DFT results

| Compound | Space group | System | expt. | Functional | Remark | Highest optical phonon frequency at Γ [cm-1] |
|---|---|---|---|---|---|---|
| beta-GaSe | - | +1.5% strain applied along the [1-100] axis | unstrained GaSe (hexagonal layered (beta), P63/mmc): highest zone-centre phonon = 306.4 cm⁻¹ (single crystal, Raman scattering) | PET-OMat-S+D3(BJ) (machine-learned potential) | without LO-TO splitting | 297 |
| SnGe3 | R3m | - | - | r2SCAN | without LO-TO splitting | 278 |
| rhombohedral La2PtTe | R-3m | - | - | PBEsol | without LO-TO splitting | 143 |
| CaTe | P63/mmc | - | - | CHGNet 0.3.0 (machine-learned potential) | without LO-TO splitting | 199 |
| FePt2Ni | P4/mmm | - | - | r2SCAN | without LO-TO splitting | 230 |
| Ni2B | P63/mmc | on the lattice of Pt2B | - | HSE06 | without LO-TO splitting | 484 |
| orthorhombic Cd6PtAg | Amm2 | - | - | PET-OMat-S (machine-learned potential) | without LO-TO splitting | 154 |
| B-type Y2O3 | - | +2.25% shear deformation between [100] and [010] | unstrained Y2O3 (Ia-3): highest zone-centre phonon = 592 cm⁻¹ (powder, Raman) | r2SCAN | without LO-TO splitting | 612 |
| trigonal AuAl3P4 | P3m1 | - | - | PBEsol | without LO-TO splitting | 439 |
| LuAuF6 | R-3 | on the lattice of YAuF6 | - | SevenNet-l3i5 (machine-learned potential) | doubtful: it relaxed to a cell whose proportions differ from the given one's by over 8%; without LO-TO splitting | 495 |
| trigonal ordered Ga0.5Al0.5P | P3m1 | +3.6% shear deformation between [1-100] and [0001] | - | PBEsol | without LO-TO splitting | 439 |
| L21 MnPd2In | - | - | - | LDA | without LO-TO splitting | 195 |
| tetragonal TaZn2Al | P4/mmm | - | - | HISS+SOC | without LO-TO splitting | 331 |
| BaAl2Si2O8 | P-3 | - | - | r2SCAN | without LO-TO splitting | 1177 |
| rhombohedral YNiGa2 | R-3m | - | - | HSE12 | without LO-TO splitting | 245 |
| monoclinic Ca2Sn3O8 | C2/m | - | - | r2SCAN | without LO-TO splitting | 629 |